[GGA-PBEsol] Cu2MgSiS4 [Pc, no. 7]: average volume per atom = 18.3 Å³ per atom; vs lab value: Cu2MgSiS4 (Pmn21): volume 18.83 Å³/atom (293 K, diffraction)
[r2SCAN+SOC] LaYAg2 [P4/mmm]: ΔE_f = -0.30 eV per atom
[rVV10] CaOBr [C2/m]: average volume per atom = 21.7 Å³ per atom
[PET-OMat-S (machine-learned potential)] Ca2NiPd [Fm-3m], on the lattice of Ca2PtPd: lowest q = 0 optical phonon frequency ν_opt (minus sign if imaginary) = 66.33 cm-1
[Hartree-Fock] ScAsO4 [I41/a, no. 88]: average volume per atom = 10.4 Å³ per atom
[r2SCANh] Sr2OIBr [Ima2, no. 46], (100)-plane biaxial strain: +0.75%: average volume per atom = 30.5 Å³ per atom
[GGA-PBEsol] Ge7C [Amm2, no. 38], (001)-plane biaxial strain: +1.6% (remark: without LO-TO splitting): highest optical phonon frequency at Γ = 514 cm-1
[r2SCAN meta-GGA] rhombohedral alite (Ca3SiO5), uniaxial [0001] strain of +1%, laterally clamped: static relative permittivity = 9.9